| compound | symmetry | theory | result | observed |
|---|---|---|---|---|
| HfSr$_{2}$S$_{4}$ | Pbam | r²SCAN+rVV10 | calculated least direct gap 1.80 eV; calculated band gap with spin-orbit coupling 1.79 eV | - |
| Ga$_{2}$TeSe$_{4}$ | I4/m | r²SCAN+rVV10 | calculated least direct gap 2.05 eV; calculated band gap with spin-orbit coupling 1.73 eV | - |
| CuGeON | Pmc21 | r2SCAN | calculated least direct gap 1.70 eV | - |
| PbSbF$_{7}$ | P$\bar{1}$ | r²SCAN+rVV10 | calculated least direct gap 4.64 eV; calculated band gap with spin-orbit coupling 4.52 eV | - |
| Bi$_{6}$GeSe$_{10}$ | R$\bar{3}$m | r²SCAN+rVV10 | calculated least direct gap 0.64 eV; calculated band gap with spin-orbit coupling 0.07 eV | - |
| V$_{3}$GaZn$_{2}$O$_{8}$ | R$\bar{3}$ | r²SCAN+U | calculated least direct gap 1.56 eV | - |
| Mg2SnSiP4 | I-4 | r2SCAN | calculated least direct gap 1.97 eV; calculated band gap with spin-orbit coupling 1.96 eV | - |
| MoTeSe | R3m | r²SCAN+rVV10 | calculated least direct gap 1.37 eV; calculated band gap with spin-orbit coupling 0.81 eV | - |
| AgCsBr$_{2}$ | Cmcm | r²SCAN+rVV10 | calculated least direct gap 2.97 eV | - |
| CaMn2SnO6 | R3 | r²SCAN+U | calculated least direct gap 1.06 eV; calculated band gap with spin-orbit coupling 0.86 eV | - |
| Ba$_{7}$PtB$_{6}$O$_{18}$ | R$\bar{3}$ | r2SCAN | calculated least direct gap 3.03 eV; calculated band gap with spin-orbit coupling 2.91 eV | - |
| Bi2OS2 | Cmc21 | r2SCAN | calculated least direct gap 1.85 eV; calculated band gap with spin-orbit coupling 1.00 eV | Bi2OS2 (tetragonal layered, CeOBiS2 type, P4/nmm): band gap 0.99 eV (powder, diffuse reflectance); Bi2OS2 (P4/nmm): optical gap 0.99 eV (from a Tauc plot that assumes a direct transition, at an unstated temperature, by diffuse reflectance, on a powder) |
| BiNiO3 | R3 | r²SCAN+U | calculated least direct gap 1.20 eV; calculated band gap with spin-orbit coupling 0.90 eV | BiNiO3 (triclinic distorted perovskite, P-1): band gap 1.1 eV (powder, soft X-ray emission and absorption) |
| GaBi$_{3}$O$_{6}$ | Cmc2$_{1}$ | r2SCAN | calculated least direct gap 3.17 eV; calculated band gap with spin-orbit coupling 2.39 eV | - |
| SnHfO$_{4}$ | Cmmm | r2SCAN | calculated least direct gap 3.05 eV; calculated band gap with spin-orbit coupling 3.06 eV | - |
| Zn$_{2}$Sr$_{2}$P$_{3}$ | C2/m | r2SCAN | calculated least direct gap 0.53 eV | - |